{"compound": "CdO", "space_group": "Fm-3m", "measured": "refractive index = 2.49 (NaCl type, average over various wavelengths), electronic permittivity = 5.4", "method": "r2SCAN shifted to the HSE06 gap", "static index of refraction (electronic only)": 2.28, "clamped-ion dielectric permittivity ε(∞)": 5.19, "refractive index at 589 nm": 2.50, "absorption threshold for vertical transitions at α = 1 μm⁻¹ [eV]": 2.27, "calculated offset of the absorption onset above the band gap [eV]": 1.37, "absorption threshold for vertical transitions at α = 10 μm⁻¹ [eV]": 2.83}
{"compound": "Mg2SnF6", "space_group": "P-31m", "method": "r2SCAN shifted to the HSE06 gap", "static index of refraction (electronic only)": 1.58, "clamped-ion dielectric permittivity ε(∞)": 2.50, "refractive index at 589 nm": 1.61, "double refraction at long wavelengths": 0.001, "Δn at 589 nm": 0.000, "V_d": 33}
{"compound": "Cs2CdI3Br", "space_group": "#71", "method": "r2SCAN shifted to the HSE06 gap+SOC", "static index of refraction (electronic only)": 1.91, "clamped-ion dielectric permittivity ε(∞)": 3.65, "refractive index at 589 nm": 2.00, "double refraction at long wavelengths": 0.055, "Δn at 589 nm": 0.083, "absorption threshold for vertical transitions at α = 1 μm⁻¹ [eV]": 2.72}
{"compound": "reppiaite (Mn5V2O8(OH)4)", "measured": "refractive index = 1.81 (at 589 nm, greatest principal value)", "method": "r2SCAN+U shifted to the HSE06 gap", "static index of refraction (electronic only)": 2.05, "clamped-ion dielectric permittivity ε(∞)": 4.18, "refractive index at 589 nm": 2.15, "double refraction at long wavelengths": 0.026, "Δn at 589 nm": 0.038, "V_d": 11}
{"compound": "Ac2BiH3", "space_group": "#12", "method": "r2SCAN shifted to the HSE06 gap+SOC", "static index of refraction (electronic only)": 3.34, "clamped-ion dielectric permittivity ε(∞)": 11.2, "refractive index at 589 nm": 3.54, "double refraction at long wavelengths": 0.145, "Δn at 589 nm": 1.043, "absorption threshold for vertical transitions at α = 1 μm⁻¹ [eV]": 1.12}
{"compound": "Li2GaVO4", "space_group": "#2", "method": "r2SCAN+U shifted to the HSE06 gap", "static index of refraction (electronic only)": 1.94, "clamped-ion dielectric permittivity ε(∞)": 3.75, "refractive index at 589 nm": 1.99, "double refraction at long wavelengths": 0.189, "Δn at 589 nm": 0.247, "V_d": 20}
{"compound": "ordered PbZr0.6Ti0.4O3", "space_group": "#35", "measured": "PbZr0.6Ti0.4O3 (alloy, R3m): refractive index = 2.45 (film, at 800 nm, ellipsometry)", "method": "r2SCAN shifted to the HSE06 gap", "static index of refraction (electronic only)": 2.32, "clamped-ion dielectric permittivity ε(∞)": 5.36, "refractive index at 589 nm": 2.39, "double refraction at long wavelengths": 0.008, "Δn at 589 nm": 0.012, "V_d": 23}
{"compound": "NaGeSbO5", "space_group": "#33", "method": "r2SCAN shifted to the HSE06 gap", "static index of refraction (electronic only)": 1.69, "clamped-ion dielectric permittivity ε(∞)": 2.87, "refractive index at 589 nm": 1.72, "double refraction at long wavelengths": 0.005, "Δn at 589 nm": 0.006, "V_d": 43}
{"compound": "Rb2SbBr5", "space_group": "#107", "method": "r2SCAN+rVV10 shifted to the HSE06 gap", "static index of refraction (electronic only)": 1.94, "clamped-ion dielectric permittivity ε(∞)": 3.75, "refractive index at 589 nm": 2.02, "double refraction at long wavelengths": 0.180, "Δn at 589 nm": 0.228, "V_d": 14}
{"compound": "Ag2P2O5F2", "space_group": "#15", "method": "r2SCAN+rVV10 shifted to the HSE06 gap", "static index of refraction (electronic only)": 1.67, "clamped-ion dielectric permittivity ε(∞)": 2.77, "refractive index at 589 nm": 1.68, "double refraction at long wavelengths": 0.051, "Δn at 589 nm": 0.056, "V_d": 60}
{"compound": "AlNbO4", "space_group": "C2/m", "method": "r2SCAN shifted to the HSE06 gap", "static index of refraction (electronic only)": 1.97, "clamped-ion dielectric permittivity ε(∞)": 3.89, "refractive index at 589 nm": 2.01, "double refraction at long wavelengths": 0.086, "Δn at 589 nm": 0.090, "V_d": 34}
{"compound": "mcbirneyite (Cu3V2O8)", "method": "r2SCAN shifted to the HSE06 gap", "static index of refraction (electronic only)": 2.18, "clamped-ion dielectric permittivity ε(∞)": 4.75, "refractive index at 589 nm": 2.28, "double refraction at long wavelengths": 0.272, "Δn at 589 nm": 0.322, "V_d": 15}